Simulation summary

Q: What does DFT-r2SCAN give for tetragonal CaAg4Ga2 intermetallic (P4_2/mnm, #136)?
A: The DOS(EF) is 0.36 per eV per atom.

Task: estimate the r2SCAN+rVV10 result for monoclinic NaO2Se (P2/c, #13).
Answer: average QTAIM atomic volume of Na 8.4 Å3, average QTAIM atomic volume of Se 18.9 Å3 and average QTAIM atomic volume of O 16.8 Å3

Task: estimate the DFT-r2SCAN result for Sc2Zn3Al3 (Pmmm).
Answer: V/N 16.7 Å3/atom

Q: What does DFT-r2SCAN give for hexagonal YPd2Sn intermetallic (P6_3/mmc, #194)?
A: The V/N is 20.1 Å3/atom.
In experiments on YPd2Sn (Fm-3m), the volume is 18.81 Å³/atom (diffraction).

Task: estimate the DFT-r2SCAN result for monoclinic Ca8Fe3N8 (calcium iron nitride) (C2/m, #12).
Answer: average QTAIM atomic volume of Ca 13.2 Å3, average QTAIM atomic volume of Fe 18.3 Å3 and average QTAIM atomic volume of N 17.5 Å3

Q: What does DFT-r2SCAN give for La3Pd2Pt (Cmmm)?
A: The average QTAIM atomic volume of La is 21.8 Å3, the average QTAIM atomic volume of Pd is 26.7 Å3 and the average QTAIM atomic volume of Pt is 29.0 Å3.

Task: estimate the DFT-HSE06 result for trigonal Ir2Pt intermetallic (P-3m1, #164).
Answer: theoretical Eg 0.00 eV

Q: What does DFT-r2SCAN give for TbPdTl (P-62m)?
A: The minimum Pd–Tl interatomic distance is 2.82 Å and the minimum Tb–Pd interatomic distance is 3.04 Å.

Task: estimate the DFT-r2SCAN result for orthorhombic Ca4InSi3 (calcium indium silicide) (Pmm2, #25).
Answer: R at λ = 450 nm 46 %, R at λ = 550 nm 41 %, R at λ = 633 nm 39 % and R at λ = 650 nm 39 %

Task: estimate the DFT-HSE06 result for triclinic C7H13Cl2N3OPt (P-1, #2).
Answer: theoretical direct gap Eg^dir 4.21 eV, theoretical Eg (with SOC) 3.90 eV and theoretical smallest same-k valence-to-conduction gap with SOC 4.00 eV

Task: estimate the DFT-r2SCAN result for hexagonal ordered Hf0.25Zr0.75 (P6_3/mmc, #194).
Answer: bare plasma frequency ωpl 3.88 eV, square root of the mean-square Fermi velocity 4.47 ×10⁵ m/s, ρλ 15.5 ×10⁻¹⁶ Ω m², smallest principal plasma frequency 3.82 eV, Drude plasma energy (maximum over directions) 4.00 eV and resistivity scaling figure of merit ρλ for the best axis 13.2 ×10⁻¹⁶ Ω m²

Task: estimate the DFT-r2SCAN result for monoclinic Sr3MgSn3 intermetallic (C2/m, #12).
Answer: DOS(EF) 0.23 per eV per atom

Q: What does r2SCAN+rVV10 shifted to the HSE06 gap give for triclinic GaInS3TeZn (P1, #1)?
A: The n∞ is 2.51, the clamped-ion dielectric permittivity ε(∞) is 6.28, the RI at 589 nm is 2.70, the birefringence Δn at long wavelengths is 0.052, the Δn at 589 nm is 0.066 and the direct absorption onset at α = 1 μm⁻¹ is 2.61 eV.

Q: What does r2SCAN+U give for tetragonal Cu2NiO4 (copper nickel oxide) (I4_1/a, #88)?
A: The stiffness matrix element C11 is 277 GPa, the stiffness matrix element C12 is 87.5 GPa, the stiffness matrix element C13 is 74.5 GPa, the stiffness matrix element C33 is 305 GPa, the stiffness matrix element C44 is 40.4 GPa and the stiffness matrix element C66 is 54.4 GPa.

Task: estimate the DFT-r2SCAN result for MgCdP2O7 (C2).
Answer: electron effective mass mn* (density of states) 0.51 mₑ, Nc at 300 K 9.1e+18 cm⁻³, energy separation to the next conduction band 4.12 eV, effective mass of a hole (m*h) 2.2 mₑ, density of states effective mass of holes 2.6 mₑ and valence band effective density of states Nv at 300 K 1e+20 cm⁻³

Task: estimate the r2SCAN+rVV10 shifted to the HSE06 gap result for trigonal RbTlMgBr6 (rubidium thallium magnesium bromide) (P312, #149).
Answer: n∞ 1.89, clamped-ion dielectric permittivity ε(∞) 3.58, RI at 589 nm 2.00, birefringence Δn at long wavelengths 0.064, Δn at 589 nm 0.110 and direct absorption onset at α = 1 μm⁻¹ 2.75 eV

Task: estimate the DFT-r2SCAN result for half-Heusler lithium zinc phosphide.
Answer: modulus of elasticity in shear 57.2 GPa, Young's modulus (Y) 135 GPa, Poisson's coefficient ν 0.18, crystallographic density Dx 3.69 g/cm3, bulk modulus (K) 70.0 GPa and A^U 0.04

Q: What does DFT-r2SCAN give for tetragonal Mg6PtGa intermetallic (I4/mmm, #139)?
A: The bare plasma frequency ωpl is 6.35 eV, the square root of the mean-square Fermi velocity is 10.1 ×10⁵ m/s, the ρλ is 13.0 ×10⁻¹⁶ Ω m², the smallest principal plasma frequency is 4.62 eV, the Drude plasma energy (maximum over directions) is 7.06 eV and the resistivity scaling figure of merit ρλ for the best axis is 10.9 ×10⁻¹⁶ Ω m².

Task: estimate the DFT-r2SCAN result for monoclinic In8Sn3Bi2 intermetallic (C2/m, #12).
Answer: minimum In–Sn interatomic distance 3.07 Å, shortest In–In distance 3.08 Å and minimum In–Bi interatomic distance 3.10 Å

Q: What does DFT-r2SCAN give for tetragonal Mg4Ga2N (magnesium gallium nitride) (I4_1/amd, #141)?
A: The volume-specific absorption cross-section σ_abs/V of a small sphere in H₂O (400–700 nm) is 10 μm²/μm³ and the volume-specific absorption cross-section σ_abs/V of a small sphere in H₂O (700–1350 nm) is 4.1 μm²/μm³.

Q: What does r2SCAN shifted to the HSE06 gap give for NaBrF2 (P63/mmc)?
A: The direct absorption onset at α = 1 μm⁻¹ is 5.60 eV, the theoretical onset–gap separation (E_onset − E_gap) is 2.45 eV, the direct absorption onset at α = 10 μm⁻¹ is 6.55 eV, the absorption coefficient at 589 nm from direct transitions is 0.00 per μm and the η_max of an ideal 0.5 μm thick solar cell (direct transitions only) is 0.0 %.

Task: estimate the r2SCAN+rVV10 shifted to the HSE06 gap result for tetragonal Br2ClMgTl (P4/mmm, #123).
Answer: refractive index at 589 nm (E ⊥ c) 2.04 and index of refraction along c at a wavelength of 589 nm 2.05

Task: estimate the r2SCAN+U result for triclinic K2Cu3RhF12 (potassium copper rhodium fluoride) (P-1, #2).
Answer: average partial charge on potassium by Bader partitioning 0.92 e, average partial charge on copper by Bader partitioning 1.44 e, average partial charge on rhodium by Bader partitioning 2.01 e and average partial charge on fluorine by Bader partitioning -0.68 e

Task: estimate the DFT-r2SCAN result for tetragonal Ba2Au3Sn4As (barium gold tin arsenide) (P-4m2, #115).
Answer: DOS at EF with SOC 0.35 per eV per atom